At the PW91 level, BN in F-43m (-1% biaxial strain in the (111) plane) shows a mean atomic volume of 5.8 Å^3/atom. As measured, unstrained BN (F-43m) has a volume of 5.91 Å³/atom (diffraction). According to DFT-LDA, Li2O in Fm-3m, No. 225 has a mean atomic volume of 7.9 Å^3/atom. In experiments on Li2O (Fm-3m), the volume is 8.22 Å³/atom (diffraction). According to MACE-MPA-0 (machine-learned potential), L12 Pt3In in Pm-3m (-0.5% biaxial strain in the (001) plane) has a mean atomic volume of 16.6 Å^3/atom. In the lab, unstrained Pt3In (Pm-3m) shows a volume of 15.86 Å³/atom (diffraction). According to WC, rock-salt LuS (ε_biax = +0.75% in the (001) plane) has a mean atomic volume of 19.1 Å^3/atom. In experiments on unstrained LuS (Fm-3m), the volume is 18.82 Å³/atom (diffraction).